Simulation summary

1. dicesium selenide (Cs2Se) in Pnma, V_Cs^0 center (3-fold site), 24-atom supercell: GGA-PBE (remark: doubtful: the moment doesn't fit the electron count, so bands are partly filled on this k-mesh) total magnetization of the cell 0.600 Bohr magnetons, maximum local spin moment 0.039 Bohr magnetons
2. half-Heusler TiNiSi(1 1 0), 3.9-Å-thick slab: GGA-PBEsol surface formation energy 2.48 J/m²
3. Sc2Ni2SnTe in R3m, (11-20) surface, 6.4 Å film: PET-OMat-S (machine-learned potential) surface formation energy 1.23 J/m²
4. yttrium orthotantalate (YTaO4) in P21: GGA-PBEsol theoretical minimum direct band gap 3.347 eV; vs experiment: YTaO4 (C2/c): optical gap 5.0 eV (single crystal, absorption edge from Tauc plots of polarized transmittance)
5. zirconium titanate (ZrTiO4) in P21, (0 0 1) surface plane, 15.4-Å-thick slab: SevenNet-0 (machine-learned potential) surface formation energy 1.97 J/m²
6. KBa2AsBr2 in Amm2: r2SCAN+D3(BJ) theoretical largest energy gap near the Fermi level 1.426 eV, theoretical electronic gap between occupied and empty levels 1.426 eV
7. ZrTiNbN3 in I4mm, vanadium substitutional on titanium, 1 of 5 replaced: MACE-MPA-0 (machine-learned potential) substitution energy E_sub 1.40 eV
8. Cd2HgS2Se in P3m1, neutral F interstitial, 24-atom cell: HSE theoretical largest energy gap near the Fermi level 1.152 eV, theoretical electronic gap between occupied and empty levels 0.000 eV
9. hafnium germanate (HfGeO4) in Cmmm, Ge_Hf^0 center, (010) biaxial strain ε = -0.8% (indexed on the ordered crystal's axes), 24 atoms per cell: RPBE theoretical largest energy gap near the Fermi level 1.746 eV, theoretical electronic gap between occupied and empty levels 1.746 eV
10. NiAs-type NiTe in P63/mmc, neutral B interstitial, under +0.5% of biaxial strain in the (0001) plane, 32-atom cell: GGA-PBEsol density of states N(E) averaged over approximately EF ± 0.4 eV 0.598 states/eV per atom
11. WS2 in P63/mmc, neutral S vacancy, 24-atom cell, S-rich: PBE+D3(BJ) formation energy E_f 3.46 eV
12. zinc-blende gallium(III) antimonide(1 1 0), 8.6-Å-thick slab: LDA (remark: doubtful: it includes the strain energy of another functional's geometry) surface formation energy 0.66 J/m²
13. BaCO3 in C2/m: MACE-MPA-0 (machine-learned potential) ΔHf -2.42 eV/atom; vs experiment: BaCO3 (witherite, Pnma): formation enthalpy -1213 kJ/mol, or -2.5144 eV/atom (298 K)
14. W2Mo5 in C2/m: GGA-PBEsol smallest interatomic separation 2.710 angstrom
15. α-copper(II) metavanadate(1 0 0), 10.0-Å-thick slab: LDA surface formation energy 0.70 J/m²
16. WC-type tantalum(IV) carbide: RPBE density of states N(E) averaged over approximately EF ± 0.2 eV 0.816 states/eV per atom, average Fermi velocity 3.703 10⁵ m/s
17. TiNbGe2 in Cmmm, (010) surface, 7.0 Å film: GGA-PBEsol mean nearest-neighbour (NN) spacing 2.608 angstrom, slab thickness between the outermost nuclei 4.736 angstrom, smallest interatomic separation 2.593 angstrom
18. HfSnO4 in Cmmm, (010) surface, 13.7 Å film: SevenNet-l3i5 (machine-learned potential) surface formation energy 1.10 J/m²
19. RuFe2Ni3 in P4/mmm: GGA-PBE total magnetic moment per atom 1.23 μB/atom
20. C54 titanium disilicide(1 0 0), 4.8-Å-thick slab: PET-OMAD-S (machine-learned potential) surface formation energy 2.21 J/m²
21. Bi2SbTe3 in P3m1, V_Te^0 center (site 4 of 6), 36-atom supercell: r2SCAN+D3(BJ) theoretical electronic gap between occupied and empty levels 0.000 eV
22. ScV2N2Br in P-6m2, Vac_N^0 center, 24-atom host supercell, chemical potentials taken from the elemental phases: SevenNet-0 (machine-learned potential) formation energy E_f 3.28 eV
23. WMo2S6 in Cm, atomically thin sheet, 1-layer: PBE+D3(BJ) theoretical band gap Eg 1.79 eV
24. Pt2SSe3 in Pm, Cr substituting for Pt (next to 2 S and 4 Se), 1 in 8: GGA-PBE density of states N(E) averaged over approximately EF ± 0.4 eV 0.196 states/eV per atom, spin polarization near the Fermi level 7.62 %, total magnetization of the cell 2.845 Bohr magnetons, maximum local spin moment 3.211 Bohr magnetons